Computed values

Crystal & Space group & Method & Calculated electronic band gap [eV] & experiment \\
\hline
trigonal AgAlS$_{2}$ & P3m1 & HSE06 & 2.9 & AgAlS2 (I-42d): band gap = 3.13 eV (single crystal, room-temperature gap) \\
orthorhombic RbGeBr$_{3}$ & Pna2$_{1}$ & HSE06 & 2.5 & RbGeBr3 (perovskite): band gap = 2.74 eV \\
monoclinic CsAs$_{4}$O$_{6}$F & C2/m & HSE06+D3 & 4.5 & - \\
tetragonal Th$_{2}$CN & I4$_{1}$/amd & PBE & 0.0 & - \\